Computed values

| Formula | Space group | Case | Theory | Remark | Result | measured |
|---|---|---|---|---|---|---|
| GeSi3O8 | Cmmm | - | DFT-HSE06 | - | calculated Eg 6.00 eV | - |
| chalcopyrite MgSnAs2 | I-42d | - | DFT-PBE | without LO-TO splitting | maximum zone-center phonon frequency (no LO-TO splitting) 276 cm-1 | - |
| Ti3NbCo8 | P-4m2, tetragonal | [110] axis strained by +2%, remaining dimensions unchanged | DFT-PBE | - | average DOS within approximately ±0.4 eV of the Fermi level 1.455 states/eV per atom | - |
| CrZrCN | P4/mmm, tetragonal | - | PET-OMat-S (machine-learned potential) | not the ground state | ΔEf -0.59 eV atom⁻¹ | - |
| niobium(III) nitride | I41md, tetragonal | - | DFT-HSE06 | - | calculated Eg 0.80 eV | NbN (Fm-3m): band gap = 0 eV (a metal, no gap) |
| aluminium nitride | P63/mmc, hexagonal | initialized in the NiAs-type phase | DFT-r2SCAN | doubtful: it includes the strain energy of another functional's geometry | ΔE relative to the WZ phase 326.1 meV/atom | - |
| boron orthophosphate | P1, triclinic | (001) plane strained biaxially by -1% | HSE06@PBE | - | calculated min. direct gap 7.766 eV | - |
| Ba2PbSnO6 | P4/mmm | - | DFT-PBE | - | softest optical mode frequency at q = 0 (negative if unstable) -127.9 cm-1 | - |
| TaNbCo4 | R-3m | - | PET-OMat-S (machine-learned potential) | - | bulk modulus B0 210 GPa | - |
| Hf4CN3 | Cmmm, orthorhombic | (100) plane strained biaxially by +3% | DFT-PBEsol | - | average volume per atom 12.0 A^3/atom | - |
| Th3B2C3 | P2/m, monoclinic | [001] axis strained by +2%, remaining dimensions unchanged | DFT-r2SCAN | - | average nearest-neighbour interatomic distance 2.079 Å; minimum first-shell coordination distance d_min of Th 2.571 Å; longest Th–X distance (X = first-shell neighbor) 3.110 Å | - |
| BaMoS4 | I41/a, tetragonal | - | DFT (LDA) | - | calculated min. direct gap 0.967 eV | - |